Computed values

* hafnium silicide (HfSi2) [P6_222, hexagonal], (11-20) surface plane, 10.6 Å thick film: r2SCAN+D3(BJ)-ATM work function φ 3.4 eV; vs experiment: HfSi2 (Cmcm): work function 4.51 eV (298 K)
* TiRu4SiGe2 [Pmmm, orthorhombic]: MACE-MPA-0 (machine-learned potential) bulk modulus B 264 GPa
* Ca3Cu3Zn8 intermetallic [C2/m, monoclinic]: DFT (r2SCAN) lattice parameter a 13.24 angstrom, unit-cell edge length b 9.120 angstrom, unit cell dimension c 4.271 angstrom
* hexagonal β-CuCNS, Al at the Cu position, 1 in every 18 substituted: DFT (r2SCAN) (remark: doubtful) substitution energy 2.4 eV
* vanadium niobium oxide (VNbO4) [C2/m, monoclinic], (001) surface plane, 18.7 Å thick film: HISS theoretical energy gap 3.6 eV
* ordered AgAl0.25In0.75Se2 [C2, monoclinic]: hybrid DFT (HSE06) volume per atom 27 Å³ per atom
* calcium zinc phosphide (CaZn2P2) [P-3m1, trigonal], (10-11) surface plane, 6.1 Å thick film: vdW-DF2 IP 5.3 eV; vs experiment: CaZn2P2 (P-3m1): ionisation energy 5 eV (powder, photoelectron yield spectroscopy)
* Ta3V3Rh2 intermetallic [R32, rhombohedral]: MACE-MPA-0 (machine-learned potential) elastic modulus C44 87.72 GPa, νH 0.330, longitudinal sound velocity vl (polycrystalline) 5.224 km/s, polycrystalline transverse sound velocity 2.632 km/s, elastic Debye temperature θD 353.0 K
* thallium palladium mercury chloride (Tl2PdHgCl6) [C2/m, monoclinic], (100) surface plane, 10.3 Å thick film: hybrid DFT (HSE06) theoretical energy gap 3.1 eV
* TiRhCu4 intermetallic [F-43m, cubic], Hf at the Ti position, 1 in every 4 substituted: N12 substitution energy -0.7 eV
* Fe6Co4PdNi [P2/m], neutral Co vacancy (site 2 of 2), 24-atom cell, from the pure elements: DFT (r2SCAN) (remark: doubtful: it includes the strain energy of another functional's geometry) ΔEf 1.6 eV
* barium zirconium oxide (Ba2Zr3O8) [C2/m, monoclinic], (110) surface plane, 11.5 Å thick film: DFT (r2SCAN) surface energy 0.9 J/m²